Computed values

crystal, symmetry, system, lab value, method, remark, CBM depth below vacuum [eV]
AlGa2N3, Fmm2, "sheet, 1 layer", -, PBEsol0, -, 1.93
ScInO₃ (scandium indium oxide), "C2/m, No. 12", "(100) slab, t_film = 17.3 Å", -, DFT (PBEsol), -, 4.42
CsRbI₂ (cesium rubidium iodide), -, "(11-20) film, ~11 Å slab cut parallel to the {110} planes of the cubic parent structure", -, r2SCAN meta-GGA, -, 1.38
Al2NP, R3m, "(11-20) surface, 5.2 Å film", -, PW91, -, 4.28
zinc-blende aluminum arsenide (110) surface, -, t_film = 12.2 Å, "AlAs (zincblende, F-43m): electron affinity 3.51 eV (298 K)", rSCAN, -, 4.30
CdCl2, R-3m, "sheet, 2 layers", -, DFT-LDA, -, 4.63
germanium disulfide, "P4₂/nmc, No. 137", "sheet, 3 ML", -, PBE+D3(BJ), -, 4.46
orthorhombic magnesium silicon nitride (100) surface, -, t_film = 10.6 Å, -, PBE0@PBE, -, 1.94
2H-SnS2, P-3m1, "sheet, 2 layers", "SnS2 (P-3m1): electron affinity 4.16 eV (single crystal, 300 K, slight surface contamination, possible band bending, XPS and IPES)", revPBE+D3(BJ), -, 5.19
diamond cubic Si, Fd-3m, "(001) surface, 8.2 Å film, hydrogen-capped", -, DFT (PBE), -, 3.66
Al₅GaN₆ (aluminum gallium nitride), -, "(10-10) film, film thickness ca. 9 Å, Miller–Bravais indices {11-20} in the underlying hexagonal lattice", -, HSE06@PBE, -, 2.65
InGaSSe, "R3m, No. 160", "sheet, 2 ML", -, PBE+D3(BJ), doubtful, 4.96
zinc metastannate (100) surface, "C2/m, No. 12", t_film = 6.3 Å, -, DFT (PBEsol), -, 5.71
boron nitride, -, sheet, -, DFT-LDA, -, 1.62
ferroelectric lithium tantalate (112̄0) surface, "R3c, No. 161", t_film = 5.1 Å, -, PBE0@PBE, -, 1.51
beta-Si3N4, P63/m, "(0001) surface, 7.2 Å film", Si3N4 (amorphous): electron affinity 2.1 eV, HSE06@PBE, -, 3.29
Al₄P₂AsSb (010) surface, "Cm, No. 8", t_film = 10.1 Å, -, PBE+D3(BJ), -, 4.52
SiGe (112̄0) surface, "P3̄m1, No. 164", 5.9 Å film with H-terminated surfaces, -, DFT (PBEsol), -, 3.19
Mg₂Zn₂S₃Se (112̄0) surface, "P3m1, No. 156", t_film = 7.9 Å, -, DFT (PBEsol), -, 3.42
Mg2PBr, R3m, "(11-20) surface, 16.9 Å film", -, DFT (PBE), -, 4.19
MgHg2S2Se, P3m1, "(11-20) surface, 4.3 Å film", -, HSE06@PBE, -, 3.50
InP, -, "(110) film, about 8 Å thick, with N for the outermost P", -, DFT (PBE), -, 4.61
In4GaP3Sb2, R3m, "(11-20) surface, 6.4 Å film", -, DFT (PBEsol), -, 4.62
Sn4Se5S3, Cm, "sheet, 3 layers", -, HSE06@PBE, doubtful, 5.04
tin dioxide (110) surface, "I4̄2d, No. 122", t_film = 6.2 Å, SnO2 (P42/mnm): electron affinity 4.3 eV, r2SCAN meta-GGA, -, 5.99
GaAl₂As₂P (010) surface, "Cm, No. 8", t_film = 8.0 Å, -, DFT (PBE), -, 4.14
HfGeO4, Cmmm, "(100) surface, 12.9 Å film", -, DFT-LDA, -, 6.96
rock-salt magnesium sulfide (001) surface, "Fm3̄m, No. 225", t_film = 7.8 Å, -, DFT (PBEsol), -, 2.83
tungsten disulfide, "P6₃/mmc, No. 194", "sheet, 4 ML", "WS2 (R3m): electron affinity 3.62 eV (film, 1 layer, inverse photoemission with UPS)", PBE+D3(BJ), -, 4.02
Cu₂WP₂Cl₂, -, "V_Cl⁰ defect in a sheet, supercell of 28 atoms", -, r2SCAN meta-GGA, doubtful, 4.57
rock-salt magnesium selenide (110) surface, "Fm3̄m, No. 225", t_film = 5.8 Å, -, DFT (PBE), -, 4.46
zinc sulfide (001) surface, "P4₂/mnm, No. 136", t_film = 3.8 Å, "ZnS (zincblende, F-43m): electron affinity 3.9 eV", DFT (PBEsol), -, 3.18